Computed values

PET-OMat-S (machine-learned potential) run on Rb2HfCl6 [P-3m1] finished: volume = 31.0 Å³ per atom
hybrid DFT (HSE06) run on trigonal ZnHfN₂ [P3m1], +3% [0001] uniaxial strain finished: calculated band gap = 2.82 eV
PBEsol+SOC run on monoclinic CoTe₅ [P2/m], pressure: 3 GPa finished: density of states within about 0.2 eV of the Fermi level = 0.562 states/eV per atom
DFT (r2SCAN) run on CaPdGa2Ge [I4mm] finished: lowest optical phonon at the zone centre (negative if imaginary) = 100.2 cm⁻¹
Stillinger-Weber (force field) run on orthorhombic ordered Cd₀.₄Zn₀.₆S₀.₄Se₀.₆ [Imm2], -0.75% [010] uniaxial strain finished: volume = 23.3 Å³ per atom
hybrid DFT (HSE06) run on rhombohedral Ti₃Mo₃PdAl [R3] finished: calculated band gap = 0.00 eV
CAM-B3LYP+SOC run on tetragonal BeCuAgGeS₄ [I4̄] (remark: without LO-TO splitting) finished: highest zone-center phonon frequency = 541 cm⁻¹
hybrid DFT (HSE06) run on Sr2Bi2O7 [Imma] finished: calculated band gap = 1.66 eV
HISS run on trigonal Os₃As₂ [P3̄m1] finished: volume = 15.1 Å³ per atom
DFT (PBEsol) run on tetragonal ordered AgBr₀.₂I₀.₈ [I4/mmm] finished: bulk modulus = 48 GPa
DFT (PBEsol) run on MnP-type PtSi, biaxially strained by +1.5% in the (100) plane (remark: without LO-TO splitting) finished: highest zone-center phonon frequency = 401 cm⁻¹
hybrid DFT (HSE06) run on hexagonal Ti₂VC [P6₃/mmc] finished: volume = 13.1 Å³ per atom
rVV10 run on monoclinic InGa₅Se₅S [Cm], pressure: 2 GPa finished: volume = 24.5 Å³ per atom
DFT (r2SCAN) run on monoclinic Ba₂Sb₂S₅ [P2₁/c] (remark: without LO-TO splitting) finished: highest zone-center phonon frequency = 362 cm⁻¹
HSE06+D3 run on monoclinic InSbS₄ [P2/m], -1% [010] uniaxial strain finished: calculated band gap = 1.18 eV
DFT (LDA) run on Ba3Hf2TiP6 [C2/m] (remark: doubtful: it includes the strain energy of another functional's geometry) finished: energy of mixing from BaTiP2 and BaHfP2 in the R-3m structure = 8.019 meV/atom
PBEsol+DMFT run on cubic RuZnGaAl [F4̄3m] finished: largest lasting moment of a d shell in the paramagnet = 0.114 μB, largest instantaneous moment of a d shell = 1.373 μB, mass enhancement of the quasiparticles = 1.110
hybrid DFT (HSE06) run on rhombohedral VB₂ [R3̄m], +1.6% [0001] uniaxial strain finished: density of states within about 0.2 eV of the Fermi level = 0.142 states/eV per atom, energy relative to the unstrained cell = 3.762 meV/atom, uniaxial stress, positive in tension = 9.248 GPa
SevenNet-l3i5+D3(BJ) (machine-learned potential) run on tetragonal RbN₃ [P4/mmm] (remark: without LO-TO splitting) finished: highest zone-center phonon frequency = 2198 cm⁻¹ [experiment: RbN3 (I4/mcm): highest zone-centre phonon 2008 cm⁻¹ (infrared)]
DFT (PBEsol) run on tetragonal RuNi₃ [I4/mmm] (remark: without LO-TO splitting) finished: highest zone-center phonon frequency = 288 cm⁻¹
DFT (r2SCAN) run on trigonal GaAlBAs₃ [P3m1], pressure: 10 GPa (remark: doubtful: two programs disagree under PBEsol) finished: mean lattice thermal conductivity at 300 K = 38.05 W/(m K), lattice thermal conductivity across the c axis at 300 K = 43.43 W/(m K), lattice thermal conductivity along the c axis at 300 K = 27.30 W/(m K), mean lattice thermal conductivity at 300 K with a single isotope of each element = 38.73 W/(m K)
r²SCAN+SOC run on tetragonal Hf₂N [P4₂/mnm] finished: volume = 15.3 Å³ per atom
MACE-MPA-0 (machine-learned potential) run on NbW4 [I4/m] finished: bulk modulus = 331 GPa
HISS run on tetragonal SmAs₂O₄Br [P4/mmm] finished: largest spin moment on one atom = 4.936 μB